DFT results

hexagonal ordered Si₀.₅Ge₀.₅ (P6₃/mmc); DFT-PBEsol; bulk modulus: 84 GPa
monoclinic GeBiSbTe₄ (P2/m), +2% biaxial strain parallel to (100); DFT-PBE; lattice parameter along the a axis: 7.361 Å; lattice parameter b: 4.434 Å; c lattice constant: 13.93 Å; calculated density: 6.817 g/cm^3; mean NN distance: 2.983 Å; minimum distance from Te to its nearest neighbors: 2.924 Å
monoclinic Sc₄In₃AlN₈ (Pm); DFT-r2SCAN; V/N: 11.5 Å3/atom
Mg2CdHgTe4 (Cm), -1% biaxial strain in the (010) plane; GLLB-SC; computed smallest valence-to-conduction band gap at the same k-point: 1.805 eV
orthorhombic MnCoPtNi (Pmmm); revPBE; computed electronic band gap: 0.00 eV
orthorhombic In₃GaTe₃Se (Immm), under uniaxial strain of +0.8% in the [100] direction; DFT-PBEsol; DOS within ~0.2 eV of EF: 0.401 states/eV per atom; uniaxial stress (tension positive): 0.764 GPa
rhombohedral KSbO₂ (R3̄m); SevenNet-0 (machine-learned potential); V/N: 17.0 Å3/atom
MoS₂, ultrathin sheet, uniaxial ΔL/L0 = -1.6% along the in-plane direction orthogonal to a shortest lattice vector; non-SCC DFTB+LJ (tight binding); computed electronic band gap: 1.40 eV
cubic Cs₂NaYCl₆ (Fm3̄m), pressurized to 1.5 GPa; DFT-PBEsol (remark: doubtful); hole conductivity effective mass (directional harmonic mean): 1.595 m_0
tetragonal ordered Mg₀.₅Hg₀.₅S (P4̄m2), -1.2% biaxial strain parallel to (001); DFT-PBEsol (remark: doubtful); total (electronic + ionic) dielectric constant: 12.2
orthorhombic PtCoSi₂ (Pmc2₁), under uniaxial strain of -2.4% in the [100] direction; DFT-PBE; largest Co–ligand distance in the first coordination shell: 2.860 Å; mean ε_trans: 0.886 %
SrRuO3 (Imma); DFT-r2SCAN; DOS within ~0.2 eV of EF: 0.245 states/eV per atom; spin polarization around the Fermi energy: -98.94 %; maximum site-projected spin moment: 1.119 μB; vs observed: SrRuO3 (Pnma): ordered moment 1.4 μB (for Ru, neutron powder diffraction)
monoclinic CaHfCu₇Hg₃ (Pm); DFT-PBEsol; E_f: -0.03 eV/atom
SnS2, sheet, +1.5% biaxial strain in its plane; DFT (LDA); mean NN distance: 2.563 Å; vertical height h between the lowest and highest atoms: 2.895 Å; minimum distance from Sn to its nearest neighbors: 2.563 Å; largest Sn–ligand distance in the first coordination shell: 2.563 Å
monoclinic AlTaO₄ (C2/m), under uniaxial strain of -1.5% in the [010] direction; DFT-PBE; lattice parameter along the a axis: 12.34 Å; lattice parameter b: 3.755 Å; c lattice constant: 6.535 Å; calculated density: 6.268 g/cm^3; mean NN distance: 1.873 Å; minimum distance from Ta to its nearest neighbors: 1.822 Å; vs observed: AlTaO4 (C2/m): a = 12.135, b = 3.776, c = 6.449 Å (database entry for the structure in Z. Anorg. Allg. Chem. 596, on the paper's own axes); unstrained AlTaO4 (alumotantite, Pbcn): density 7.47 g/cm³
trigonal InBN₂ (P3m1); PET-OMAD-S (machine-learned potential); V/N: 10.5 Å3/atom